MoW3Te8 in P-1
functional: HSE12s
density of states within about 0.4 eV of the Fermi level: 0.165 states/eV per atom

Al₃Hg₂ in P3̄m1, #164
functional: PET-OMAD-S (machine-learned potential)
formation energy: 0.1 eV per atom

ZnTe in P6₄22, #181, under biaxial strain of -3.6% in the (112̄0) plane
functional: HSE06 hybrid DFT
lattice constant a: 4.231 Å
lattice constant c: 9.375 Å
density: 6.406 g/cm³
mean distance to the nearest neighbour: 2.645 Å
shortest distance from Te to its first shell of neighbours: 2.638 Å
longest distance from Te to its first shell of neighbours: 2.690 Å
measured: unstrained ZnTe (cubic, F-43m): density = 5.51 g/cm³ (298 K)

Sn₂HfGeO₈ in Cmmm, #65
functional: r2SCAN meta-GGA
lattice constant a: 6.624 Å
lattice constant b: 6.644 Å
lattice constant c: 6.269 Å
density: 7.421 g/cm³
mean distance to the nearest neighbour: 1.976 Å

BiP in C2/m, at 0.5 GPa
functional: rSCAN
theoretical band gap: 0.0 eV

AlNi₄Y₂Ge₃ in P4̄m2, #115
functional: DFT (PBEsol)
volume: 15 Å³ per atom

CeRuAsO in P4/nmm
functional: MACE-MPA-0 (machine-learned potential)
elastic constant C44: 63.04 GPa
Poisson's ratio (Hill average): 0.277
longitudinal speed of sound in a polycrystal: 5.232 km/s
transverse speed of sound in a polycrystal: 2.907 km/s
elastic Debye temperature: 376.3 K

C₁₂H₈AgN₅O₃ in C2, #5, under 6 GPa pressure
functional: DD-r2SCANH
theoretical smallest direct gap: 4.121 eV

NiBaO₂ in Cmcm, #63, under biaxial strain of +2.4% in the (100) plane
functional: HSE06 hybrid DFT
longest distance from Ni to its first shell of neighbours: 1.883 Å
strain normal to the (100) plane: -1.095 %

GaTi₇N₂ in Fm3̄m, #225
functional: DFT (PBEsol)
formation energy: -1.0 eV per atom

In₄S₃Se₂Te in Cm, #8
functional: HSE06+D3(BJ)
density of states within about 0.2 eV of the Fermi level: 0.086 states/eV per atom

Fe₅Ta₄Ti in P4/mmm, #123
functional: DFT (PBEsol)
remark: without LO-TO splitting
highest zone-center phonon: 288 cm⁻¹

ScRh3B in Pm-3m
functional: DFT (PBEsol)
volume: 14 Å³ per atom
measured: volume = 13.56 Å³/atom (diffraction)

CoHfYGe₂ in I4̄m2, #119
functional: DFT (PBEsol)
density of states within about 0.2 eV of the Fermi level: 0.696 states/eV per atom
spin polarisation near the Fermi level: 15.55 %
largest spin moment on one atom: 0.238 μB

Ga₅InB₂P₈ in R3m, #160, uniaxially strained by -1.6% along [0001]
functional: DFT (PBEsol)
theoretical band gap: 0.0 eV

VCs₂Cl₅Br in I4mm, #107
functional: MS-B86bl
remark: doubtful: the average over energy may be far from the value at the Fermi level itself, and can even change the other way
density of states within about 0.2 eV of the Fermi level: 0.578 states/eV per atom